{"compound": "monoclinic PtSr2Zn2", "space_group": "No. 12", "method": "r2SCAN", "mean atomic volume [Å³ per atom]": 25.9}
{"compound": "monoclinic Cl4KMn", "space_group": "No. 15", "method": "r2SCAN+U+rVV10", "mean atomic volume [Å³ per atom]": 28.5}
{"compound": "orthorhombic AgSbSe", "space_group": "No. 62", "method": "r2SCAN+rVV10", "mean atomic volume [Å³ per atom]": 28.9}
{"compound": "orthorhombic Ge4Ni4Pr3", "space_group": "No. 71", "method": "r2SCAN", "mean atomic volume [Å³ per atom]": 18.8}
{"compound": "tetragonal GaSc3Zn2", "space_group": "No. 123", "method": "r2SCAN", "mean atomic volume [Å³ per atom]": 18.5}
{"compound": "rhombohedral Br2I4Pb3", "space_group": "No. 166", "method": "r2SCAN+rVV10", "mean atomic volume [Å³ per atom]": 39.9}
{"compound": "monoclinic Ag2AsCu2O6", "space_group": "No. 12", "method": "r2SCAN+U", "mean atomic volume [Å³ per atom]": 12.0}
{"compound": "C15H19ClN2Pd", "space_group": "P-1", "method": "r2SCAN+rVV10", "mean atomic volume [Å³ per atom]": 9.4}
{"compound": "Cs2AlP3O10", "space_group": "P21/c", "method": "r2SCAN", "mean atomic volume [Å³ per atom]": 16.4}
{"compound": "triclinic Ag9AlS6", "space_group": "No. 1", "method": "r2SCAN", "mean atomic volume [Å³ per atom]": 19.6}
{"compound": "tetragonal Cr4VW5", "space_group": "No. 123", "method": "r2SCAN", "mean atomic volume [Å³ per atom]": 13.8}
{"compound": "monoclinic N6Na3NpZr2", "space_group": "No. 12", "method": "r2SCAN", "mean atomic volume [Å³ per atom]": 13.4}
{"compound": "tetragonal Bi2CmO4I", "space_group": "No. 123", "method": "r2SCAN", "mean atomic volume [Å³ per atom]": 19.1}
{"compound": "monoclinic AgCl5FeTl", "space_group": "No. 15", "method": "r2SCAN+U+rVV10", "mean atomic volume [Å³ per atom]": 27.6}
{"compound": "Ca2SiO4", "space_group": "P21/m", "measured": "Ca2SiO4 (P21/c): volume 12.32 Å³/atom (diffraction)", "method": "r2SCAN", "mean atomic volume [Å³ per atom]": 13.0}
{"compound": "tetragonal CaMgP4Si2", "space_group": "No. 82", "method": "r2SCAN", "mean atomic volume [Å³ per atom]": 21.2}